At the r2SCAN level, a (10-11)-oriented surface of lithium hexafluoroplumbate (P-31m) shows a surface energy of 0.46 J m⁻².

According to HSE06, In2S3 (Imm2) has a calculated direct band gap of 1.89 eV. As measured, In2S3 (β, tetragonal, spinel type, I41/amd) has a smallest direct gap of 2.03 eV.

At the r2SCAN level, MgNi₂O₃ (I4/mmm) shows a highest magnetic moment on any atom of 1.58 Bohr magnetons, a magnetization of 0.00 T and an energetic preference for ferromagnetism over the lowest-lying alternative ordering of -149 meV per magnetic atom.

At the r2SCAN level, cadmium(II) fluoride (P4₂/mnm) shows a formation energy of -2.45 eV atom⁻¹. In experiments on CdF2 (Fm-3m), the formation enthalpy is -164.9 kcal/mol (298 K).

According to AFQMC on cohesion (against r2SCAN+rVV10), chalcopyrite-ordered GaSb₀.₅As₀.₅ has an AFQMC correction to the cohesive energy of -0.05 eV atom⁻¹.

At the r2SCAN+rVV10 level, ZnPtSeO₆ (P-31c) shows a ρ of 7.73 g/cc and an atomization energy per atom of 3.96 eV atom⁻¹.

According to r2SCAN, ordered Hf₀.₂₅Ti₀.₇₅C (R-3m) has a magnetization M of 0.00 μB per atom.

According to r2SCAN+rVV10, CoGa₂ (P4/mmm) has a ρ of 7.59 g/cc, an energy relative to the most stable decomposition products of -9 meV atom⁻¹, an atomization energy per atom of 3.88 eV atom⁻¹ and a total DOS at the Fermi energy of 0.52 per eV per atom.

At the r2SCAN level, La2Co2Rh3B4 (Fmmm) shows a ρ of 8.50 g/cc, an energy relative to the most stable decomposition products of 11 meV atom⁻¹, an atomization energy per atom of 5.91 eV atom⁻¹ and a total DOS at the Fermi energy of 0.37 per eV per atom.

At the r2SCAN level, MnNiAl₂ (I4/mmm) shows a highest magnetic moment on any atom of 3.03 Bohr magnetons, a magnetization of 0.00 T, an abs((N_↑ − N_↓)/(N_↑ + N_↓)) at E_F of 0.00 % and an energetic preference for ferromagnetism over the lowest-lying alternative ordering of -125 meV per magnetic atom. Experiment gives Ni0.5Mn0.5Al (alloy, Pm-3m) a saturation moment per atom of 0.385 μB (4 K, vibrating sample magnetometry).

According to r2SCAN, D019 Mg₃Al has a shear modulus of 16 GPa and a Young modulus of 44.1 GPa.

At the r2SCAN level, FeCo₂Al₈ (Immm) shows a magnetization M of 0.00 μB per atom.

At the r2SCAN+rVV10 level, MnCr₂O₈ (P-3) shows a shear modulus of 28 GPa and a Young modulus of 65 GPa.

At the r2SCAN+DMFT at 600 K with U = 4.8 eV level, Mg₂RuO₄ (P4₁22) (u: 4.8, double counting: following, bands: r2scan, kelvin: 600) shows a magnetic-ion character at the poorer band edge in DMFT, set to 0 if gapless or if a wide band determines the gap of 76 %.

According to r2SCAN, the (10-12) surface of ZnHfN2 (P3m1) has a surface energy of 1.52 J m⁻².

At the HSE06 level, V₂OF₈ (P2/c) shows a formation energy of -2.76 eV atom⁻¹.